TlInSe (thallium indium selenide) [C2/m], +0.5% biaxial strain in the (001) plane by LDA -> V/N 27.9 Å^3/atom
intermetallic SrYMg4Pt2 [Amm2], +2% uniaxial strain along [100] by GGA-PBEsol -> V/N 22.7 Å^3/atom
Ti4SnS10 (titanium tin sulfide) [C2/m], +2.4% biaxial strain in the (001) plane by rev-vdW-DF2 -> V/N 20.6 Å^3/atom
ordered In0.5Ga0.5Bi [C2/m], +2.4% biaxial strain in the (001) plane by r²SCAN -> V/N 29.2 Å^3/atom
YNi2In [P63/mmc] by GGA-PBEsol -> V/N 17.1 Å^3/atom
intermetallic Mn3Co4Al [Cmcm] by PET-OMat-S (machine-learned potential) -> V/N 11.5 Å^3/atom
calcium-ferrite-type CaGa2O4 [Pnma] by r²SCAN -> V/N 10.3 Å^3/atom; vs lab value: CaGa2O4 (P21/c): volume = 13.29 Å³/atom (diffraction)
Cs2HfCl4Br2 [C2/m] by GGA-PBEsol -> V/N 31.6 Å^3/atom